Calculated properties

compound & symmetry & system & functional & volume per atom [Å3/atom] & experiment \\
\hline
BaAl$_2$S$_4$ & I422, tetragonal & - & hybrid DFT (HSE06) & 25.7 & - \\
Mg$_2$SnSiN$_4$ & Aem2, orthorhombic & - & DFT-PBEsol & 12.3 & - \\
TiSn3SSe7 & P3m1 & - & r2SCAN+D3(BJ)-ATM+SOC & 25.1 & - \\
C49 ZrSi$_2$ & - & - & rev-vdW-DF2 & 16.9 & volume = 16.71 Å³/atom (diffraction) \\
Pb4SSe3 & Cmmm & - & TM & 28.2 & - \\
IrPd$_2$Ge$_4$ & P-1, triclinic & ε_[001] = -2%, uniaxial & PET-MAD-S 1.6 (machine-learned potential) & 16.9 & - \\
Ge$_4$STe$_3$ & R3m, rhombohedral & +0.5% biaxial strain parallel to (0001) & OFR2 & 25.6 & - \\
C$_2$H$_8$Cl$_2$N$_4$Se$_2$Zn & P-1, triclinic & - & MACE-MPA-0+D3(BJ) (machine-learned potential) & 14.5 & - \\
Mn$_2$PtPdNi$_2$ & P4/mmm, tetragonal & - & DFT (r2SCAN) & 13.4 & - \\
La$_2$TiN$_2$S$_2$ & I4/mmm, tetragonal & - & DFT (r2SCAN) & 17.6 & - \\
SiGeO4 & I-4 & - & DFT-PBEsol & 15.4 & - \\
Sn$_2$ZnCdTe$_4$ & P3m1, trigonal & -1% biaxial strain parallel to (0001) & r2SCAN+rVV10 & 34.2 & - \\